First-principles data

With rev-vdW-DF2, we obtain for Ta2MoN3 in R32 (+1% uniaxial strain along [0001]) a density of states within about 0.2 eV of the Fermi energy of 0.401 states/eV per atom, a ΔE vs. the undeformed cell of 2.152 meV/atom and an axial stress under uniaxial loading (tensile positive) of 6.694 GPa. With optB88-vdW, we obtain for monoclinic Rb2PdAsP in P2_1/m (remark: doubtful: it includes the strain energy of another functional's geometry) an alloy formation enthalpy from the Cmcm parent compounds Rb2PdP2 and Rb2PdAs2 of 6.958 meV/atom. With r2SCAN, we obtain for monoclinic BaAgBiTe3 in P2_1/m a lowest zone-center optical phonon frequency (negative if imaginary) of 25.73 cm-1, an average κ_L at 300 K of 0.773 W/(m K) and an average lattice thermal conductivity of the isotopically pure crystal at 300 K of 0.774 W/(m K). Calculations on rhombohedral Y3Sc2In2N7 in R-3m with PBEsol yield a formation energy from the elements of -1.29 eV/atom. With r2SCAN, we obtain for tetragonal Li2ZnGeTe4 in I-42m a formation energy from the elements of -0.59 eV/atom. With PET-OMat-S (machine-learned potential), we obtain for cubic ordered Ta0.5Nb0.5V2 in F-43m a bulk modulus B of 176 GPa. When unstrained SnSe (orthorhombic (GeS-type, Pnma)) is measured, the smallest direct gap is 1.07 eV (single crystal, 20 K, photoreflectance). Calculations on α-tin monoselenide (under +2.25% shear between [010] and [100]) with rVV10 yield a theoretical direct gap E_g,dir of 0.807 eV. Calculations on triclinic Cd5STe2Se2 in P1 with r2SCAN yield an average volume per atom of 30.5 A^3/atom.